ZnPbTe₂ in P3m1, 2D form, 2 ML; LDA (remark: doubtful); ionisation energy: 5.19 eV
Zn₂MgSe₃ in I4̄m2, (100) surface, 8.1 Å thick layer; HSE06; ionisation energy: 6.54 eV
TiO₂-II in Pbcn, (110) surface, 10.5 Å thick layer; r²SCAN+rVV10; ionisation energy: 7.62 eV; vs lab value: TiO2 (P42/mnm): ionisation energy = 7.67 eV (single crystal, (110) face, UPS work function plus XPS valence-band edge)
InGaTe3 in Cc, (010) surface, 6.4 Å film; HSE12s; ionisation energy: 5.83 eV